Calculated properties

PBEsol predicts that Na2TaNbO6 (Fm-3m) has a mass density of 5.620 g cm⁻³, a mean nearest-neighbor separation of 2.135 Å, a cell parameter a of 7.892 Å and an average distance between Na and its 12 nearest neighbours of 2.790 Å.
HSE06@PBE gives a neutral O monovacancy (next to 3 Mo) in MoO$_4$W (P$\bar{6}$m2, no. 187) (cell size N$_{atoms}$ = 24) a theoretical widest band gap in the vicinity of the Fermi level of 0.693 eV and a theoretical energy of the lowest unoccupied state relative to the highest occupied state of 0.693 eV.
LDA predicts that c-silicon has a theoretical band gap of 0.5 eV. Experiment gives it a band gap of 1.12 eV (diamond structure).
r2SCAN predicts that the (110) surface of AgCd (Pm$\bar{3}$m, no. 221) (film 7.0 angstroms in thickness) has a workfunction of 4.3 eV.
HSE06@PBE predicts that MoSTe (R3m) has a theoretical band gap of 0.9 eV.
MACE-MPA-0 (machine-learned potential) gives the (010) surface of CdHg$_2$Se$_6$Zn$_3$ (Cm, no. 8) (film 6.3 angstroms in thickness) an E$_{surf}$ of 0.2 J/m2.
PBE predicts that the (11-20) surface of SrIn2P2 (P63/mmc) (8.2 Å film) has an EA of 2.9 eV.
r2SCAN gives a neutral La monovacancy in Al$_2$ILa$_2$ (P6$_3$/mmc, no. 194) (cell size N$_{atoms}$ = 30) an average DOS within approximately ±0.4 eV of the Fermi level of 0.461 states/eV per atom.
PBE+D3(BJ) predicts that a two-dimensional crystal of niobium disulfide (NbS$_2$) (R$\bar{3}$m, no. 166) (2 layers thick) has a theoretical band gap of 0.0 eV. In experiments on bulk NbS2 (2H, P63/mmc), the band gap is 0 eV (a metal, no gap).
GLLB-SC gives C$_2$SiSn (P3m1, no. 156) an orientationally averaged effective hole mass (harmonic average) of 0.447 m_e.
MS2 gives the (0001) surface of hcp zinc (film 9.9 angstroms in thickness) a workfunction of 4.4 eV. In experiments on it, the work function is 4.26 eV ((0001) face, photoelectric).
PBEsol gives the (11$\bar{2}$0) surface of AsCdGeP (R3m, no. 160) (film 6.1 angstroms in thickness) an average DOS within approximately ±0.2 eV of the Fermi level of 0.511 states/eV per atom.
LDA predicts that Ge$_2$Si (F222, no. 22) ((110) biaxial strain ε = -1% (a {100} plane of the underlying cubic structure)) has a theoretical widest band gap in the vicinity of the Fermi level of 0.415 eV and a theoretical energy of the lowest unoccupied state relative to the highest occupied state of 0.415 eV.
PBE predicts that Ga$_2$InN$_3$ (Cm, no. 8) has an orientationally averaged effective hole mass (harmonic average) of 0.236 m_e.
r2SCAN predicts that Ge$_2$N$_4$Si (R3m, no. 160) has a theoretical widest band gap in the vicinity of the Fermi level of 2.464 eV and a theoretical energy of the lowest unoccupied state relative to the highest occupied state of 2.464 eV.
PBE0@PBE gives the (100) surface of lithium thiophosphate (Li$_3$PS$_4$) (I$\bar{4}$2m, no. 121) (film 8.3 angstroms in thickness) a theoretical band gap of 4.0 eV.
PBEsol predicts that the (10$\bar{1}$0) surface of Mo$_2$Nb (P$\bar{3}$m1, no. 164) (film 10.5 angstroms in thickness) (remark: doubtful: the cells may differ in a second way, such as a distortion that only some of them made, so their differences needn't come from the stated change) has a mean nearest-neighbor separation of 2.548 Å, a slab thickness between the outermost nuclei of 8.455 Å and a minimum interatomic distance of 2.505 Å.
r2SCAN gives a neutral Pd monovacancy in LiMnPd$_2$ (Fm$\bar{3}$m, no. 225) (cell size N$_{atoms}$ = 32) an average DOS within approximately ±0.4 eV of the Fermi level of 0.248 states/eV per atom, a spin polarisation near the Fermi level of -8.25 %, a total spin magnetic moment of the cell of 36.74 μB and a maximum local spin moment of 4.113 μB.
PET-MAD-S 1.6 (machine-learned potential) gives V2N (I41/amd) a volume of 11 Å^3/atom.
HSE03 gives a neutral Ti vacancy (site 2 of 2) in TiSiO4 (P2) (36-atom cell) a theoretical energy of the lowest unoccupied state relative to the highest occupied state of 1.938 eV, a total spin magnetic moment of the cell of 4 μB and a maximum local spin moment of 0.750 μB.
PBE gives the (100) surface of β-NaFeO2-type zinc germanium nitride (film 5.4 angstroms in thickness) (remark: doubtful: it includes the strain energy of another functional's geometry) an E$_{surf}$ of 1.4 J/m2.
HSE06@PBE gives the (11-20) surface of CdZnSSe (P3m1) (6.2 Å film) an EA of 3.7 eV.
PBE predicts that the (100) surface of InN$_2$Sc (C2/m, no. 12) (film 6.9 angstroms in thickness) has an ionization potential (IP) of 4.1 eV.
PBE0@PBE gives the (010) surface of lithium indium diselenide (LiInSe$_2$) (Pna2$_1$, no. 33) (film 12.8 angstroms in thickness) a theoretical minimum direct energy gap of 3.332 eV. When bulk LiInSe2 (Pna21) is measured, the band gap is 2.83 eV (298 K).
LDA gives BiHf$_3$P$_2$Ru$_3$ (P$\bar{6}$, no. 174) an average DOS within approximately ±0.4 eV of the Fermi level of 0.475 states/eV per atom.
revPBE predicts that the (11$\bar{2}$0) surface of AlAs$_3$GaIn (P3m1, no. 156) (film 8.2 angstroms in thickness) has an E$_{surf}$ of 0.5 J/m2.
revPBE gives the (110) surface of zincblende iron mononitride (film 10.5 angstroms in thickness) (remark: doubtful) an E$_{surf}$ of 1.4 J/m2.
PBE predicts that the (110) surface of MnNiZn$_2$ (P4/mmm, no. 123) (film 7.4 angstroms in thickness) has a workfunction of 4.4 eV.
PBEsol gives CSi$_3$ (Pmn2$_1$, no. 31) a cell parameter a of 3.360 Å, a b-axis length of 5.776 Å, a c lattice constant of 6.050 Å, a mass density of 2.723 g cm⁻³, a mean nearest-neighbor separation of 1.924 Å and a minimum interatomic distance of 1.905 Å.
PBEsol predicts that rocksalt sodium fluoride has a cell parameter a of 4.628 Å, a mass density of 2.813 g cm⁻³, a mean nearest-neighbor separation of 2.314 Å and an average distance between Na and its 6 nearest neighbours of 2.314 Å. Experimentally, it has a = 4.62 Å (298 K) and a density of 2.79 g/cm³ (293 K).
SevenNet-l3i5 (machine-learned potential) predicts that Al$_2$GaInO$_6$ (R3, no. 146) has an elastic modulus C$_{44}$ of 87.44 GPa, a Poisson's ratio from the Hill-averaged bulk and shear moduli of 0.282, a speed of sound (longitudinal, polycrystalline) of 7.647 km s⁻¹, a shear sound speed (polycrystalline) of 4.216 km s⁻¹ and a Debye characteristic temperature from elastic data of 649.0 K.
PBE+D3 predicts that CN$_7$Si$_6$ (Pm, no. 6) (near pair) has a theoretical widest band gap in the vicinity of the Fermi level of 2.290 eV and a theoretical energy of the lowest unoccupied state relative to the highest occupied state of 0.646 eV.